{"compound": "SrHOBr", "space_group": "P63mc", "method": "MGGAC", "electron effective mass [electron masses]": 0.40}
{"compound": "tetragonal Ba2Zn7Cd", "space_group": "P-4m2", "system": "ε_[110] = +2%, uniaxial", "method": "SevenNet-0 (machine-learned potential)", "volume [Å³ per atom]": 23.6}
{"compound": "orthorhombic CdZnTe2", "space_group": "Pmm2", "method": "HSE06", "volume [Å³ per atom]": 32.1}
{"compound": "B2 FeCo", "method": "PET-OMat-S (machine-learned potential)", "volume [Å³ per atom]": 11.5, "experimental value": "volume 11.66 Å³/atom (diffraction)"}
{"compound": "Li3CuCl4", "space_group": "R3m", "method": "PET-MAD-S 1.6+D3(BJ) (machine-learned potential)", "formation energy [eV per atom]": -1.73}
{"compound": "rhombohedral SrZnAsH", "space_group": "R-3m", "system": "at the lattice parameters of CaZnAsH", "method": "HSE06", "calculated smallest direct gap [eV]": 2.331}
{"compound": "V8CrMo", "space_group": "C2/m", "method": "r2SCAN", "lattice constant a [Å]": 12.19, "lattice constant b [Å]": 4.196, "lattice constant c [Å]": 5.233, "density [g/cm³]": 6.961, "mean distance to the nearest neighbour [Å]": 2.538, "β of the conventional cell [°]": 98.09}
{"compound": "anti-Ruddlesden–Popper Ca4Bi2O", "method": "AM05", "electron effective mass [electron masses]": 0.19}
{"compound": "ε-dititanium nitride", "system": "ε_[001] = -3%, uniaxial", "method": "OFR2", "volume [Å³ per atom]": 12.0, "experimental value": "unstrained Ti2N (P42/mnm): volume 12.37 Å³/atom (diffraction)"}
{"compound": "monoclinic RbKCu4Cl4I2", "space_group": "Pm", "system": "(100) in-plane biaxial strain of +3%", "method": "r²SCAN0", "calculated smallest direct gap [eV]": 4.382}
{"compound": "tetragonal Al5PAs2Sb2", "space_group": "I-4m2", "method": "r2SCAN", "bulk modulus [GPa]": 69}
{"compound": "rock-salt SnSe", "space_group": "Fm-3m", "system": "+2.25% biaxial strain in the (111) plane", "method": "HSE06", "calculated band gap [eV]": 0.00, "experimental value": "unstrained SnSe (B29, Pnma): band gap 0.88 eV"}
{"compound": "monoclinic Zn4SSeTe2", "space_group": "C2/m", "method": "r2SCAN", "formation energy [eV per atom]": -0.37}
{"compound": "monoclinic Hg3Cu7", "space_group": "C2/m", "system": "ε_[001] = -1.5%, uniaxial", "method": "r2SCAN", "lattice constant a [Å]": 13.95, "lattice constant b [Å]": 3.987, "lattice constant c [Å]": 5.322, "density [g/cm³]": 12.12, "mean distance to the nearest neighbour [Å]": 2.602, "shortest distance from Hg to its first shell of neighbours [Å]": 2.590}
{"compound": "TiMn4Mo5", "space_group": "P4/mmm", "method": "PBEsol+SOC", "density of states within about 0.2 eV of the Fermi level [states/eV per atom]": 1.306, "largest spin moment on one atom [μB]": 1.642, "largest orbital moment on one atom, in size [μB]": 0.016}
{"compound": "tetragonal BaPd2AsSb", "space_group": "I4/mmm", "method": "PET-OMAD-S (machine-learned potential)", "lowest optical phonon at the zone centre (negative if imaginary) [cm⁻¹]": 56.25}